{"compound": "H8Zn3P2O12", "space_group": "No. 14", "method": "CHGNet 0.3.0 (machine-learned potential)", "Voigt–Reuss–Hill shear modulus [GPa]": 19.27, "polycrystalline Young's modulus (Hill) [GPa]": 50.13, "ν_VRH": 0.301, "longitudinal acoustic velocity (polycrystalline average) [km s⁻¹]": 4.615, "isotropic aggregate VS [km s⁻¹]": 2.463, "θD from elastic constants [K]": 385.7}
{"compound": "Ga4Al4Sb5As3", "space_group": "P3m1", "system": "-2.25% biaxial strain in the (11-20) plane, other dimensions held", "method": "DFT-LDA", "theoretical band-gap energy [eV]": 0.00}
{"compound": "V3Ni2", "space_group": "No. 15", "method": "MACE-MPA-0 (machine-learned potential)", "formation energy per atom [eV/atom]": -0.04}
{"compound": "Mg4CdS3Se2", "space_group": "No. 160", "method": "PET-MAD-S 1.6 (machine-learned potential)", "volume [Å³/atom]": 19.3}
{"compound": "VNi7Ge2", "space_group": "No. 139", "system": "under 6 GPa", "method": "r2SCAN meta-GGA", "volumetric strain [%]": -2.994}
{"compound": "Nd2AlNO3", "space_group": "No. 107", "method": "DFT (PBEsol)", "unit-cell parameter a [Å]": 3.676, "length of lattice vector c [Å]": 12.30, "mass per unit volume [g/cm3]": 7.544, "average nearest-neighbor distance ⟨dNN⟩ [Å]": 2.036, "experiment": "a = 3.705, c = 12.53 Å (diffraction), density 7.23 g/cm³ (tetragonal, X-ray density from lattice parameters)"}
{"compound": "W2CoCuAl4", "space_group": "No. 166", "method": "SevenNet-0 (machine-learned potential)", "stiffness matrix element C11 [GPa]": 159.7, "stiffness matrix element C12 [GPa]": 129.4, "stiffness matrix element C13 [GPa]": 122.2, "stiffness matrix element C33 [GPa]": 196.1, "stiffness matrix element C44 [GPa]": 10.63}
{"compound": "V6Ru7", "space_group": "No. 166", "system": "uniaxial [0001] strain of +1.5%", "method": "PET-OMat-S (machine-learned potential)", "E(ε) − E(0) [meV per atom]": 1.753, "longitudinal stress in uniaxial tension (+) or compression (−) [GPa]": 2.950}